{"formula": "L12 MnNi₃", "xc": "DFT-PBEsol", "DOS within ~0.2 eV of E_F [states/eV per atom]": 1.078, "mean carrier speed at the Fermi energy [10⁵ m/s]": 2.505, "near-E_F spin polarization [%]": 9.89, "maximum site-projected spin moment [Bohr magnetons]": 3.002, "expt.": "ordered moment 3.5 μB (for Mn, neutron diffraction)"}
{"formula": "Ba-Pt-Al compound BaPtAl", "sg": "P6̄m2", "xc": "DFT-PBEsol", "DOS within ~0.2 eV of E_F [states/eV per atom]": 0.878}
{"formula": "In-Sn compound InSn", "sg": "R3̄m", "xc": "revPBE", "DOS within ~0.2 eV of E_F [states/eV per atom]": 0.472, "mean carrier speed at the Fermi energy [10⁵ m/s]": 13.35}
{"formula": "hafnium molybdenum titanium nitride HfMoTiN₃", "sg": "Imm2", "xc": "DFT (LDA)", "DOS within ~0.2 eV of E_F [states/eV per atom]": 0.402}
{"formula": "ZrMoGeSi₃", "sg": "Amm2", "case": "-2.25% strain along the [100] axis, no transverse cell relaxation", "xc": "DFT-PBEsol", "DOS within ~0.2 eV of E_F [states/eV per atom]": 0.389, "elastic strain energy [meV atom⁻¹]": 8.451, "σ_uniaxial (tensile > 0) [GPa]": -7.932}
{"formula": "Fe-Pt-Co compound FePt₂Co", "sg": "Pmmm", "xc": "DFT (LDA)", "DOS within ~0.2 eV of E_F [states/eV per atom]": 0.997, "mean carrier speed at the Fermi energy [10⁵ m/s]": 3.058, "near-E_F spin polarization [%]": -59.78, "maximum site-projected spin moment [Bohr magnetons]": 3.035}
{"formula": "hafnium tantalum silicide HfTa₂Si₆", "sg": "C222", "case": "+2.4% equibiaxial strain in (010)", "xc": "SCAN", "DOS within ~0.2 eV of E_F [states/eV per atom]": 0.219}
{"formula": "VNbN2", "sg": "P-3m1", "case": "on the lattice of VMoN2", "xc": "DFT (LDA)", "DOS within ~0.2 eV of E_F [states/eV per atom]": 0.426, "mean carrier speed at the Fermi energy [10⁵ m/s]": 2.897}